Computed values

PBE0 gives tetragonal CsRbCu2F6 (I422, No. 97) a volume of 16.1 Å³ per atom.
PBEsol predicts that monoclinic Ti4CoNi3Si4 (Pm, No. 6) (-3% uniaxial strain along [010]) has a volume of 12.6 Å³ per atom.
r2SCAN gives Zr2Ti2Hg (Cmmm) a formation energy of -0.04 eV per atom.
LDA predicts that rhombohedral RuAgF6 (R-3, No. 148) has a largest spin moment on one atom of 1.462 μB.
LDA predicts that tetragonal K2BaTa2O7 (I4/mmm, No. 139) has a formation energy of -3.07 eV per atom.
rVV10 predicts that cubic TiFe4Ir (F-43m, No. 216) has an elastic constant C44 of 119.8 GPa, a largest spin moment on one atom of 1.838 μB, a magnetocrystalline anisotropy (positive for an easy axis) of 0.000 meV/atom, a magnetocrystalline anisotropy per volume (positive for an easy axis) of 0.000 MJ/m³, an orbital moment of the most magnetic element of 0.093 μB and a Poisson's ratio (Hill average) of 0.283.
HSE06 gives monoclinic BaSrTl4O4 (P2/m, No. 10) (remark: doubtful: it includes the strain energy of another functional's geometry) a formation energy of -1.36 eV per atom.
PBEsol gives CuFeBi (P4/nmm) (+0.8% uniaxial strain along [001]) a net magnetic moment of 0.80 μB per atom.
PBEsol predicts that orthorhombic Mg5Zn (Amm2, No. 38) (+3% biaxial strain in the (100) plane, other dimensions held) has a calculated band gap of 0.00 eV.
PET-OMat-S (machine-learned potential) gives RuZn7 (Fm-3m) a shear modulus (Hill average) of 41.51 GPa, a Young's modulus (Hill average) of 109.4 GPa, an elastic constant C11 of 131.5 GPa, an elastic constant C12 of 84.87 GPa, an elastic constant C44 of 61.08 GPa and a Poisson's ratio (Hill average) of 0.318.
HSE06+D3 gives cinnabar (HgS) (P3221) (-1.5% biaxial strain in the (11-20) plane) a lattice constant c of 9.475 Å, a density of 7.769 g/cm³, a mean distance to the nearest neighbour of 2.368 Å, a shortest distance from Hg to its first shell of neighbours of 2.368 Å and a strain normal to the (11-20) plane of 0.817 %. As measured, unstrained HgS (alpha, P3121) has a density of 8.1 g/cm³ (298 K). As measured, unstrained HgS (cinnabar, P3121) has a = 4.146, c = 9.497 Å.
GLLB-SC gives monoclinic Cd2HgZnS4 (Pm, No. 6) a mean electron effective mass of 0.15 electron masses.
PET-OMAD-S (machine-learned potential) gives CV2 (Pbcn) (-2% uniaxial strain along [100]) a volume of 10.5 Å³ per atom. As measured, unstrained CV2 (Pbcn) has a volume of 10.99 Å³/atom (diffraction).
PBEsol predicts that orthorhombic Cr2Ru3Rh3Cd4 (Pmmm, No. 47) (remark: doubtful: the cells may be in different spin or electronic states, so their differences needn't come from the stated change) has a density of states within about 0.4 eV of the Fermi level of 1.101 states/eV per atom.
SevenNet-0 (machine-learned potential) predicts that tetragonal Ba2Zr2N5 (P4/mmm, No. 123) (on the lattice of Ba2Zr2O5) has a bulk modulus of 115 GPa.
PBEsol predicts that TiCoGe (P-62m) (at 10 GPa) has a volume of 12.6 Å³ per atom.
r2SCAN predicts that Sc4S2SeTe3 (Imm2) has a formation energy of -1.32 eV per atom.
r2SCAN+D3(BJ) predicts that CBr3F (Pnma) has a lattice constant a of 8.521 Å, a lattice constant b of 9.697 Å, a lattice constant c of 6.305 Å, a density of 3.451 g/cm³, a mean distance to the nearest neighbour of 1.700 Å and a shortest distance from F to its first shell of neighbours of 1.337 Å. When it is measured, a = 8.493, b = 9.644, c = 6.227 Å (1.5 K, powder neutron diffraction, on the paper's own axes).
HSE06+D3 predicts that monoclinic TiSn2PtSe8 (P2/m, No. 10) (on the lattice of ZrSn2PtSe8) has a calculated smallest direct gap of 0.687 eV.
PET-MAD-S 1.6 (machine-learned potential) gives Cd5ZnSe3Te3 (P3m1) a lowest optical phonon at the zone centre (negative if imaginary) of 18.29 cm⁻¹.
HSE06+D3 predicts that monoclinic C13H6Cl2N3O2 (P2_1/c, No. 14) (-4.5% biaxial strain in the (001) plane) has a longest distance from N to its first shell of neighbours of 1.157 Å.
r2SCAN gives La2AsN (P4/mmm) (remark: doubtful: the gap is so narrow that the bands may be crossed or inverted) a calculated band gap of 0.02 eV.
rSCAN predicts that post-aragonite CaCO3 (at 6 GPa) has a volume of 9.8 Å³ per atom. As measured, CaCO3 (R-3c) at ambient pressure has a volume of 12.27 Å³/atom (diffraction).
HSE06 predicts that orthorhombic CuGa2Te4 (Aem2, No. 39) (remark: doubtful: it includes the strain energy of another functional's geometry) has a formation energy of -0.31 eV per atom.